RPBE predicts that Sn$_{2}$AgCu$_{2}$ (#156) has an average DOS within approximately ±0.2 eV of the Fermi level of 0.359 states/eV per atom.
DFT-PBE predicts that Mo2Nb3N5 (R-3m) has an average DOS within approximately ±0.2 eV of the Fermi level of 0.608 states/eV per atom.
vdW-DF2 gives NiIrRu$_{2}$ (#187) an average DOS within approximately ±0.2 eV of the Fermi level of 1.266 states/eV per atom.
DFT-PBEsol predicts that GaBC (P-6m2) has an average DOS within approximately ±0.2 eV of the Fermi level of 0.266 states/eV per atom and a Fermi velocity averaged over the Fermi surface of 7.556 10⁵ m/s.
DFT-PBEsol predicts that Sc2GaBi3 (P-6m2) has an average DOS within approximately ±0.2 eV of the Fermi level of 0.667 states/eV per atom.
DFT-PBE gives Sn2PbSi (R3m) an average DOS within approximately ±0.2 eV of the Fermi level of 0.137 states/eV per atom.
optB88-vdW predicts that an isolated sheet of MoW$_{2}$Ta$_{2}$S$_{10}$ has an average DOS within approximately ±0.2 eV of the Fermi level of 0.320 states/eV per atom.
DFT-PBE predicts that InAuRb$_{2}$I$_{6}$ (#225) has an average DOS within approximately ±0.2 eV of the Fermi level of 0.236 states/eV per atom.
DFT-PBEsol gives NiFe (P4/nmm) (+1% biaxial strain in the (110) plane) an average DOS within approximately ±0.2 eV of the Fermi level of 0.931 states/eV per atom, a Fermi velocity averaged over the Fermi surface of 3.022 10⁵ m/s, a spin polarisation in the vicinity of the Fermi level of -41.94 % and a maximum atom-resolved spin moment of 2.514 μB. Measurements on unstrained Fe0.5Ni0.5 (alloy, Fm-3m) find an ordered moment of 2.54 μB (single crystal, for Fe, 300 K, disordered, neutron scattering).
PBEsol+D3(BJ) predicts that an isolated sheet of GaAgSSe has an average DOS within approximately ±0.2 eV of the Fermi level of 0.683 states/eV per atom.
DFT-PBEsol gives fcc Fe (remark: not the ground state) an average DOS within approximately ±0.2 eV of the Fermi level of 1.597 states/eV per atom, a Fermi velocity averaged over the Fermi surface of 3.788 10⁵ m/s and a maximum atom-resolved spin moment of 0.000 μB. Experimentally, it has an ordered moment of 0.7 μB (fcc, for Fe, metastable fcc phase).
DFT-PBE predicts that SnSi$_{2}$CGe$_{2}$ (#8) (applied [001]–[010] shear of +3.38%) has an average DOS within approximately ±0.2 eV of the Fermi level of 0.174 states/eV per atom, an energy relative to the unstrained structure of 4.517 meV per atom and a shear stress component of 2.182 GPa.
WC gives δ1-MoN (biaxial ε$_{∥}$ = +3%, (0001) plane) an average DOS within approximately ±0.2 eV of the Fermi level of 0.560 states/eV per atom and a Fermi velocity averaged over the Fermi surface of 5.998 10⁵ m/s.
DFT-r2SCAN gives SnHgNa$_{2}$ (#216) an average DOS within approximately ±0.2 eV of the Fermi level of 0.111 states/eV per atom.
DFT-r2SCAN gives C15 TaV2 (Fd-3m) an average DOS within approximately ±0.2 eV of the Fermi level of 1.293 states/eV per atom, a Hill shear modulus of 26.96 GPa, a Hill-averaged Young's modulus of 77.53 GPa, an elastic constant C$_{11}$ of 259.1 GPa, an elastic constant C$_{12}$ of 182.1 GPa and an elastic constant C$_{44}$ of 21.17 GPa. As measured, it has a shear modulus of 47.8 GPa (10 K, resonant ultrasound spectroscopy). As measured, TaV2 (alloy, Im-3m) has a Young's modulus of 143.8 GPa (295 K, resonant ultrasound spectroscopy).
DFT-PBEsol gives VPd3Ni2SiGe2 (Pm) (+2.4% biaxial strain in the (001) plane) an average DOS within approximately ±0.2 eV of the Fermi level of 0.658 states/eV per atom, a spin polarisation in the vicinity of the Fermi level of -13.10 %, a maximum atom-resolved spin moment of 0.962 μB, an energy relative to the unstrained structure of 5.450 meV per atom and an average of the two in-plane principal stresses (tension taken as positive) of 2.284 GPa.
PBE+D4 gives Cu3Se2 (P-421m) an average DOS within approximately ±0.2 eV of the Fermi level of 0.837 states/eV per atom.
DFT-r2SCAN predicts that ordered Sn$_{0.5}$Si$_{1.5}$GeC (#156) has an average DOS within approximately ±0.2 eV of the Fermi level of 0.208 states/eV per atom.
WC predicts that RuNbO4 (Cmmm) has an average DOS within approximately ±0.2 eV of the Fermi level of 0.670 states/eV per atom, a spin polarisation in the vicinity of the Fermi level of -9.92 % and a maximum atom-resolved spin moment of 0.135 μB.
RPBE gives VMoTa$_{2}$C$_{4}$ (#12) (biaxial ε$_{∥}$ = -1%, (001) plane) an average DOS within approximately ±0.2 eV of the Fermi level of 0.366 states/eV per atom.
DFT (LDA) predicts that AlB$_{2}$ (#191) has an average DOS within approximately ±0.2 eV of the Fermi level of 0.122 states/eV per atom.
DFT-PBE gives Ga$_{2}$Co$_{3}$Mn$_{3}$ (#166) ((0001) plane strained biaxially by +2.4%, remaining dimensions unchanged) (remark: doubtful) an average DOS within approximately ±0.2 eV of the Fermi level of 0.632 states/eV per atom, a spin polarisation in the vicinity of the Fermi level of 9.69 %, a maximum atom-resolved spin moment of 3.217 μB, an energy relative to the unstrained structure of 15.27 meV per atom and an average of the two in-plane principal stresses (tension taken as positive) of 7.973 GPa.
DFT-PBE predicts that Ni4GeSi3 (Pm) (+1.6% biaxial strain in the (001) plane, other dimensions held) has an average DOS within approximately ±0.2 eV of the Fermi level of 0.300 states/eV per atom, an energy relative to the unstrained structure of 7.149 meV per atom and an average of the two in-plane principal stresses (tension taken as positive) of 5.506 GPa.
optB88-vdW gives Al$_{2}$ZnNiZr$_{2}$ (#12) an average DOS within approximately ±0.2 eV of the Fermi level of 0.747 states/eV per atom.
WC predicts that SnCo (#221) has an average DOS within approximately ±0.2 eV of the Fermi level of 1.010 states/eV per atom, a Fermi velocity averaged over the Fermi surface of 2.375 10⁵ m/s, a spin polarisation in the vicinity of the Fermi level of -61.73 % and a maximum atom-resolved spin moment of 0.611 μB.
SCAN gives AuScSi (#187) (remark: doubtful: the average over energy may be far from the value at the Fermi level itself, and can even change the other way) an average DOS within approximately ±0.2 eV of the Fermi level of 0.280 states/eV per atom.
DFT-r2SCAN predicts that FeRu$_{2}$Si (#225) (keeping the Ru$_{2}$GeSi lattice) (remark: doubtful) has an average DOS within approximately ±0.2 eV of the Fermi level of 0.473 states/eV per atom.
DFT-r2SCAN gives LaB$_{6}$ (#221) an average DOS within approximately ±0.2 eV of the Fermi level of 0.127 states/eV per atom, a Hill shear modulus of 142.7 GPa, a Hill-averaged Young's modulus of 338.9 GPa, an elastic constant C$_{11}$ of 496.4 GPa, an elastic constant C$_{12}$ of 22.96 GPa and an elastic constant C$_{44}$ of 100.4 GPa. In experiments on it, the Young's modulus is 479 GPa (298 K), the C11 is 453.3 GPa (single crystal, 300 K, sound velocity), the C12 is 18.2 GPa (single crystal, 300 K, sound velocity) and the C44 is 90.1 GPa (single crystal, 300 K, sound velocity).
revPBE gives Ni$_{2}$WTi (#123) (keeping the TiWRu$_{2}$ lattice) an average DOS within approximately ±0.2 eV of the Fermi level of 1.549 states/eV per atom and a Fermi velocity averaged over the Fermi surface of 2.296 10⁵ m/s.
LAK predicts that MoW$_{2}$GeSi$_{5}$ (#8) (biaxial ε$_{∥}$ = +3%, (001) plane) has an average DOS within approximately ±0.2 eV of the Fermi level of 0.077 states/eV per atom.
DFT-PBE predicts that RuCoNiAl (F-43m) has an average DOS within approximately ±0.2 eV of the Fermi level of 0.996 states/eV per atom, a Fermi velocity averaged over the Fermi surface of 1.870 10⁵ m/s, a spin polarisation in the vicinity of the Fermi level of 10.04 % and a maximum atom-resolved spin moment of 1.131 μB.
DFT (LDA) gives AgSbSSe (#160) (keeping the AgAuSSe lattice) an average DOS within approximately ±0.2 eV of the Fermi level of 0.570 states/eV per atom and a Fermi velocity averaged over the Fermi surface of 4.250 10⁵ m/s.